Cu(NH3)2(C2N3)2 (P21/c): calculated and measured properties

Volume. Calculations give 10.78 Å³/atom with r2SCAN+rVV10 and 11.19 Å³/atom with rev-vdW-DF2. In the lab it is 11.93 Å³/atom (298 K, diffraction).